First-principles data

Al3In (R-3m) (under -1.5% of biaxial strain in the (111) plane) was studied in PBE+D3, where its DOS within ~0.4 eV of EF equals 0.438 states/eV per atom.

Within PBEsol, intermetallic TiNbRu₄Al₂ (R3̄m) is found to have a DOS within ~0.2 eV of EF of 0.552 states/eV per atom, a polycrystalline shear modulus in the Voigt-Reuss-Hill approximation of 109.6 GPa, a modulus of elasticity (Hill average) of 284.9 GPa, a single-crystal elastic constant C11 of 383.6 GPa, a single-crystal elastic constant C12 of 164.7 GPa and a single-crystal elastic constant C13 of 164.9 GPa.

L10 PdNi (P4/mmm) was studied in PBE, where its computed energy band gap equals 0.00 eV.

Within r2SCAN, a (0001)-oriented beta-WSi₂ surface (thickness t = 13.3 Å) is found to have a work function of 4.23 eV. As measured, WSi2 (I4/mmm) has a work function of 4.7 eV (300 K).

A (10-10) film of intermetallic Ti₂Ga (approximately 8 Å thick, with Tl on the outermost Ga sites) was studied in PBEsol, where its work function equals 4.14 eV.

A sheet of CdMgCl₄ (cadmium magnesium chloride) was studied in PBE, where its E_f equals -1.50 eV per atom.

Within PBEsol, a (0001) film of intermetallic AgMg₃ (approximately 12 Å thick, with Li on the outermost Ag sites) (remark: doubtful) is found to have a DOS within ~0.2 eV of EF of 0.460 states/eV per atom.

Ge substituting for N (next to 4 In) in In2AlN3 (P3m1) (16.7% Ge) was studied in r2SCAN (remark: doubtful), where its total spin moment per cell equals 0.210 μ_B and its max. atomic spin moment ms equals 0.043 μ_B.

Neutral indium on the arsenic site in Ni₆InAs (nickel indium arsenide) (P4/mmm) (calculated in a cell of 32 atoms) was studied in PBE, where its DOS within ~0.4 eV of EF equals 0.794 states/eV per atom and its max. atomic spin moment ms equals 0.091 μ_B.

Within PBE+D3(BJ), a sheet of rhombohedral Sb2Se3 (R-3m) (1 layer) is found to have an average nearest-neighbor distance ⟨dNN⟩ of 2.831 angstrom, an out-of-plane distance between the outermost atoms of 6.896 angstrom and a cell length a of 4.004 angstrom.

intermetallic NiCuAl₂ (P4/mmm) was studied in PBE, where its cell length a equals 2.928 angstrom and its c lattice constant equals 5.919 angstrom.

Si₃CGe₂ (Cm) was studied in PBEsol, where its cell length a equals 12.12 angstrom, its lattice parameter b equals 3.596 angstrom and its c lattice constant equals 10.35 angstrom.

Within LAK, TaSnSe₄ (tantalum tin selenide) (P3̄m1) is found to have a DOS within ~0.4 eV of EF of 0.295 states/eV per atom.

Within HSE06@PBE, the (001) surface of InNbO4 (P2/c) (10.4 Å film) is found to have an E_vac − E_VBM of 8.00 eV.

Within PBE0@PBE, a (100) slab of In₂Ga₃P₅ (indium gallium phosphide) (Imm2) (thickness t = 6.0 Å) is found to have a computed energy band gap of 1.90 eV. In experiments on Ga0.6In0.4P (alloy, F-43m), the band gap is 1.85 eV (approximate; 30-35 nm film made by In ion implantation of GaP(111) and annealing).

Within PBE+D3(BJ), a sheet of NbW₂S₄Se₂ (Cm) (1L) is found to have a cleavage energy of 0.62 J m⁻².

Within PBE, intermetallic ZrGa₂ (Cmmm) is found to have a DOS within ~0.2 eV of EF of 0.347 states/eV per atom.

a (110)-oriented Ni surface (thickness t = 18.4 Å) was studied in PET-OMat-S (machine-learned potential), where its surface energy per unit area equals 2.45 J m⁻². Experimentally, Ni (Fm-3m) has a mean surface energy of 1.81 J/m² (solid-vapor, at the melting point).

a (110)-oriented intermetallic W₆Mo surface (C2/m) (thickness t = 13.0 Å) was studied in r2SCAN (remark: doubtful: it includes the strain energy of another functional's geometry), where its surface energy per unit area equals 3.74 J m⁻².

In₂Ga₂TeSe₃ (Fmm2) was studied in PBE (remark: doubtful: it includes the strain energy of another functional's geometry), where its ΔE_mix vs. I4/mcm InGaSe₂ and I4/mcm InGaTe₂ equals 8.843 meV atom⁻¹.

TaWS₄ (tantalum tungsten sulfide) (P6̄m2) was studied in WC, where its DOS within ~0.4 eV of EF equals 0.332 states/eV per atom.

Ca₂MgCdSi₄O₁₂ (C2) was studied in LDA, where its average volume per atom equals 11.2 Å³/atom.

Within PET-OMat-S+D3(BJ) (machine-learned potential), CdP₄ (cadmium phosphide) (P2₁/c) is found to have an average volume per atom of 19.9 Å³/atom. In the lab, it shows a volume of 20.67 Å³/atom (diffraction).

A (001) slab of MgO (magnesium oxide) (thickness t = 6.3 Å) was studied in HSE06@PBE, where its computed energy band gap equals 5.07 eV. Experimentally, bulk MgO (rocksalt, Fm-3m) has a band gap of 7.77 eV (300 K).